HgZn₃S₂Te₂ (R3m) was studied in DFT (PBEsol), where its bulk modulus B0 equals 55 GPa.
Within hybrid DFT (HSE06), La₂AlTe (Cmcm) is found to have an atomic volume of 32.1 Å³/atom.
Al₂B₄As₃P₃ (Cm) was studied in PET-OMat-S (machine-learned potential), where its atomic volume equals 15.6 Å³/atom.
Within N12, Ti₄MoWAl₆ (C2/m) is found to have a transverse elastic wave velocity in the polycrystal of 3.199 km/s and an elastic Debye temperature θD of 427.5 K.
SrPtSb-type BaPtAs was studied in DFT (PBEsol), where its atomic volume equals 25.2 Å³/atom.
Within PET-MAD-S 1.6+D3(BJ) (machine-learned potential), CsK2Br3 (P-3m1) is found to have an atomic volume of 38.8 Å³/atom.
Within PET-OMAD-S (machine-learned potential), B19 MoRh (Pmma) ([010] axis strained by +2.4%, remaining dimensions unchanged) is found to have an energy relative to the unstrained structure of 10.54 meV/atom and a tension-positive uniaxial stress of 10.14 GPa.
Lu₂ScSn₃O₆ (C2/m) was studied in MS-PBEl (remark: doubtful: it includes the strain energy of another functional's geometry), where its E_f equals -2.37 eV/atom.
Within DFT (r2SCAN), CsRbPdCuCl₆ (I4̄m2) is found to have an atomic volume of 24.7 Å³/atom.
PbSiC (P3̄m1) was studied in DFT (PBEsol), where its density equals 6.543 g/cm³, its average nearest-neighbor distance equals 2.040 angstrom, its cell parameter a equals 3.757 angstrom, its c equals 10.27 angstrom and its mean bond length between the Pb site and its 3 nearest neighbours equals 2.495 angstrom.
VWCN (Pm) was studied in DFT (r2SCAN), where its E_f equals -0.66 eV/atom.
Ge₂BiSbSe₆ (R3) was studied in optPBE-vdW, where its atomic volume equals 28.9 Å³/atom.
Within DFT (PBEsol), Ag₂CdSnS₂Se₂ (Fmm2) is found to have an atomic volume of 25.4 Å³/atom.
Ba₃MoO₆ (C2/m) was studied in AK13, where its average ε∞ equals 4.264 and its orientationally averaged refractive index in the long-wavelength limit equals 2.065.
Within hybrid DFT (HSE06), rock-salt lutetium monoselenide (Fm3̄m) is found to have an atomic volume of 22.2 Å³/atom. Experiment gives LuSe (Fm-3m) a volume of 21.67 Å³/atom (diffraction).
Within r2SCAN+D3(BJ), HfNbSn₂S₄Se₄ (P1̄) is found to have an atomic volume of 24.0 Å³/atom.
Within r2SCAN+SOC, ZrZnIn2 (P4/mmm) is found to have an atomic volume of 20.0 Å³/atom.
Within HISS, Y2AlSi2 (Immm) is found to have a lowest zone-center optical phonon frequency (negative if imaginary) of 156.0 cm⁻¹.
La₂InCu (Fm3̄m) was studied in r2SCAN+SOC, where its mean density of states in a window of roughly ±0.2 eV centred on EF equals 0.915 states/eV per atom and its average vF equals 2.377 10⁵ m/s.
Within DFT (r2SCAN), CrIr3 (Pm-3m) is found to have a net magnetic moment μ of 0.32 μB/atom.
Rb2CaClI3 (Immm) was studied in MACE-MPA-0 (machine-learned potential), where its atomic volume equals 45.2 Å³/atom.
SrHfF₆ (R3̄m) was studied in r2SCAN+rVV10, where its E_f equals -4.14 eV/atom.
InAlO₃ (P6₃/mmc) (pressurized to 3 GPa) was studied in DFT (LDA), where its calculated smallest valence-to-conduction band gap at the same k-point equals 2.924 eV.
Within PET-MAD-S 1.6 (machine-learned potential), B3N2P (C222) is found to have an E_f of -0.52 eV/atom.